DFT results

compound & space group & system & functional & remark & result & experiment \\
\hline
InSiTe3 & P-31m & - & vdW-DF-C09 & doubtful: it includes the strain energy of another functional's geometry & ΔE_f -0.19 eV atom⁻¹ & - \\
γ-GaSe & - & - & HSE06+D3 & - & calculated lowest direct bandgap 1.890 eV; hole eff. mass (directional harmonic avg.) 0.347 m₀ & band gap = 2.1 eV (Photoluminescence); GaSe (phase not stated): hole mass = 0.5 m_e (density-of-states, approximate value, p-type, Hall constant) \\
NaNi2Ga & P63/mmc & - & SevenNet-l3i5 (machine-learned potential) & - & Hill-averaged shear modulus G_H 21.30 GPa; E_VRH 55.80 GPa; C11 171.5 GPa; C12 82.64 GPa; C13 -5.97 GPa; C33 58.49 GPa & - \\
Sr2Pd4As3Sb & P-4m2 & - & HSE06 & doubtful: it includes the strain energy of another functional's geometry & ΔE_f -0.88 eV atom⁻¹ & - \\
Ba6MgLi & I4/mmm & - & HSE06 & - & ΔE_f 0.00 eV atom⁻¹ & - \\
Y2C electride & - & - & SCAN & - & calculated band gap E_g 0.00 eV & band gap = 0 eV (metallic, no gap) \\
Mg2ZnGeO4 & C2/m & - & LDA & - & electron effective mass m* 0.77 m₀ & - \\
Mn2GeAl & P4/mmm & - & MACE-MPA-0 (machine-learned potential) & without LO-TO splitting & maximum zone-center phonon frequency (no LO-TO splitting) 273 cm⁻¹ & - \\
MnF6 & R-3 & - & rVV10 & - & maximum local spin moment 0.998 Bohr magnetons & - \\
Zr5Ga6 & Cmmm & - & r²SCAN & - & N(E) within ~0.4 eV of E_F 0.507 states/eV per atom & - \\
RbBiS2 & R3m & - & DD-RSH-CAM & - & calculated lowest direct bandgap 2.577 eV & - \\
Pt2In3 & P-3m1 & ε_[11-20] = -3%, uniaxial & PBEsol & - & N(E) within ~0.2 eV of E_F 0.242 states/eV per atom; uniaxial stress (tension positive) -2.856 GPa & - \\
CuCrS2 & P63/mmc & - & MACE-MPA-0 (machine-learned potential) & without LO-TO splitting & maximum zone-center phonon frequency (no LO-TO splitting) 454 cm⁻¹ & - \\
Fe4Sb4Se3S & P1 & at a pressure of 10 GPa & PBEsol & - & electron effective mass m* 0.81 m₀ & - \\
V3Pt5 & P4/mmm & - & PET-OMat-S (machine-learned potential) & without LO-TO splitting & maximum zone-center phonon frequency (no LO-TO splitting) 287 cm⁻¹ & - \\
KFeO3 & Pm-3m & spiral order, spins rotating in 120° steps & HSE06 & doubtful & energy referenced to the calculation started from parallel spins 516.1 meV per Fe atom & - \\
Mo2CrRuN4 & P3m1 & - & RPA@r²SCAN & - & ΔE_f -0.15 eV atom⁻¹ & - \\
TlIF6 & R-3m & - & MS2 & - & energy at which optical absorption first reaches 10 per micrometre 3.797 eV; reflectivity R(λ = 589 nm) 9.256 %; 589 nm refractive index 1.875; extinction coefficient at 589 nm 0.000; 193 nm refractive index 2.438; extinction coefficient at 193 nm 0.403 & - \\
Zr2Mo3Ni & R-3m & - & SevenNet-l3i5 (machine-learned potential) & without LO-TO splitting & maximum zone-center phonon frequency (no LO-TO splitting) 266 cm⁻¹ & - \\
CuZn2P2O8 & P-1 & -2.4% equibiaxial strain in (100) & HSE06 & - & maximum first-shell bond length around oxygen 1.551 Å; relative change in the (100) interplanar spacing 1.603 % & - \\
MnGeSe4 & P2/m & no spin & LDA & doubtful: it includes the strain energy of another functional's geometry & energy difference ΔE with respect to the ferromagnetically initialised state 333.3 meV per Mn atom & - \\
Mn5Pt2PdNi2 & P4/mmm & - & MACE-MPA-0 (machine-learned potential) & - & lowest ω_opt(Γ) (< 0 if imaginary) 60.51 cm⁻¹ & - \\
Pb2NbIrO6 & Fm-3m & - & PBEsol & - & K_0 204 GPa & - \\
Rb2Si2Se5 & C2/c & (001) biaxial strain, ε_∥ = -3.6%, ε_⊥ = 0 & GW (G₀W₀@PBEsol) & - & calculated band gap E_g 3.83 eV & - \\